With LDA, we obtain for ordered Sc$_{0.8}$In$_{0.2}$N (R$\bar{3}$m) (+1% uniaxial strain along [11-20]) a volume of 11 Å³/atom.
With PBE, we obtain for B2 GdCu a computed band gap of 0.0 eV.
With PBE, we obtain for ScRuGe (P$\bar{6}$2m) a volume of 16 Å³/atom.
Calculations on ordered Hg$_{0.75}$Zn$_{0.25}$ (Fm$\bar{3}$m) with PBE+D4 (remark: doubtful) yield a mean Fermi velocity of 12.81 10⁵ m/s.
With CHGNet 0.3.0 (machine-learned potential), we obtain for Ru11Mo (Pmm2) (+1% uniaxial strain along [100]) a volume of 14 Å³/atom.
With PBE+U, we obtain for Ni$_{3}$In$_{2}$VO$_{8}$ (R$\bar{3}$m) a magnetic moment of 0.5 μB/atom.
With MACE-MPA-0 (machine-learned potential), we obtain for KLaGeO$_{4}$ (P4/nmm) a shear modulus (Hill average) of 54.09 GPa, a Young's modulus (Hill average) of 137.4 GPa, an elastic constant C11 of 180.8 GPa, an elastic constant C12 of 72.08 GPa, an elastic constant C13 of 65.44 GPa and an elastic constant C33 of 137.3 GPa.
Calculations on Ti$_{4}$O$_{5}$ (I4/m) (at 3 GPa) with GFN1-xTB (tight binding) yield a density of states within about 0.2 eV of the Fermi level of 1.848 states/eV per atom.
Calculations on ZrGeH$_{2}$ (Pmm2) with PBE yield a density of states within about 0.4 eV of the Fermi level of 0.379 states/eV per atom.
With PBEsol, we obtain for CaPbSn$_{2}$O$_{6}$ (P4/mmm) (on the lattice of CaPbTi2O6) a mean distance to the nearest neighbour of 2.099 Å and a mean distance from the Sn site to its 6 nearest neighbours of 1.943 Å.
With PBE+D3(BJ), we obtain for W4S7Se (P3m1) (+1.6% biaxial strain in the (0001) plane) a volume of 18 Å³/atom.
Calculations on ordered Sn$_{0.25}$Si$_{0.25}$Ge$_{0.5}$ (Cm) (+1% uniaxial strain along [100]) with GFN1-xTB (tight binding) yield a volume of 25 Å³/atom.
With WC, we obtain for a 2D slab of FeI$_{2}$ a magnetic moment of 1.3 μB/atom.
Calculations on Li$_{2}$Si$_{2}$O$_{5}$ (Ccc2) with SevenNet-l3i5 (machine-learned potential) yield a volume of 12 Å³/atom. When it is measured, the volume is 11.23 Å³/atom (293 K, diffraction).
With PET-OMat-S+D3(BJ) (machine-learned potential), we obtain for Sc$_{2}$InN$_{3}$ (C2/m) (C2/m order with 50% unlike pairs) a formation energy of -1.3 eV/atom.
Calculations on O3-NaScO$_{2}$ with mBJ yield an electron effective mass of 1.56 m_e.
With TPSS, we obtain for Sr$_{2}$N (R$\bar{3}$m) (remark: doubtful: it includes the strain energy of another functional's geometry) a formation energy of -0.6 eV/atom.
With Stillinger-Weber (force field), we obtain for hexagonal ZnTe (P6$_{3}$mc) (+1% biaxial strain in the (0001) plane, other dimensions held) an energy relative to the unstrained cell of 2.081 meV/atom and a mean in-plane stress, positive in tension of 1.169 GPa.
Calculations on InGa$_{4}$AlAs$_{6}$ (P3m1) with PBEsol yield a formation energy of -0.3 eV/atom.
With PBE, we obtain for CdMgZn2Se4 (P-42m) (+0.8% biaxial strain in the (110) plane) a strain normal to the (110) plane of -0.634 %.
With optB86b-vdW, we obtain for HfV$_{4}$S$_{5}$Se$_{5}$ (P3m1) a computed band gap of 0.0 eV.
Calculations on ReMoO$_{5}$ (Cc) (-1% biaxial strain in the (100) plane) with MACE-MPA-0 (machine-learned potential) yield a volume of 12 Å³/atom.
With r²SCAN, we obtain for BaSrMgTeO$_{6}$ (F$\bar{4}$3m) an electron effective mass of 0.38 m_e.
With PBE, we obtain for RbSrInP$_{2}$ (P$\bar{4}$m2) an electron effective mass of 0.21 m_e.
Calculations on ordered Sc$_{0.4}$In$_{0.2}$Al$_{0.4}$N (R$\bar{3}$m) (+2% uniaxial strain along [0001]) with PBE yield an energy relative to the unstrained cell of 5.475 meV/atom and a uniaxial stress, positive in tension of 8.206 GPa.
With MACE-MPA-0 (machine-learned potential), we obtain for FeCoPd (P3m1) a bulk modulus of 155 GPa.
With HSE06@PBE, we obtain for Hf$_{2}$SiN$_{4}$ (Cc) a computed smallest direct gap of 3.686 eV.
Calculations on Hf$_{2}$TiSe$_{6}$ (P$\bar{3}$m1) (on the lattice of Hf2ZrSe6) with PBE+D3(BJ) yield a shear modulus (Hill average) of 22.31 GPa, a Young's modulus (Hill average) of 52.39 GPa, an elastic constant C11 of 100.1 GPa, an elastic constant C12 of 16.03 GPa, an elastic constant C13 of 5.29 GPa and an elastic constant C33 of 30.04 GPa.
With rev-vdW-DF2, we obtain for 2H-WSe2 (P63/mmc) (+2% biaxial strain in the (0001) plane) an energy relative to the unstrained cell of 11.17 meV/atom and a mean in-plane stress, positive in tension of 4.133 GPa.
With LDA, we obtain for W$_{3}$TaS$_{4}$Se$_{4}$ (P3m1) (remark: doubtful: it includes the strain energy of another functional's geometry) a formation energy of -0.8 eV/atom.
Calculations on CoPd$_{3}$Si$_{8}$ (Cmmm) with PBEsol yield a density of states within about 0.4 eV of the Fermi level of 0.269 states/eV per atom.
Calculations on WMoSe2Te2 (P3m1) (+2.25% biaxial strain in the (0001) plane) with r²SCAN (remark: doubtful) yield an electron effective mass of 0.84 m_e.